Mg1 Mn3 Na2 O8 (No. 166)
functional: HSEsol
maximum local spin moment: 3.087 Bohr magnetons

Sr3TiRuO7 (I4mm)
functional: r2SCAN+rVV10
remark: doubtful
maximum local spin moment: 1.413 Bohr magnetons

L10 FePd, alternating spin-up and spin-down (110) planes
functional: DFT-PBE
maximum local spin moment: 2.673 Bohr magnetons
expt.: FePd (P4/mmm): ordered moment 3.01 μB (for Fe, extrapolated from room temperature to 0 K, by neutron diffraction)

Cd1 Mn2 O6 Sn1 (No. 164)
functional: DFT (LDA)
maximum local spin moment: 3.701 Bohr magnetons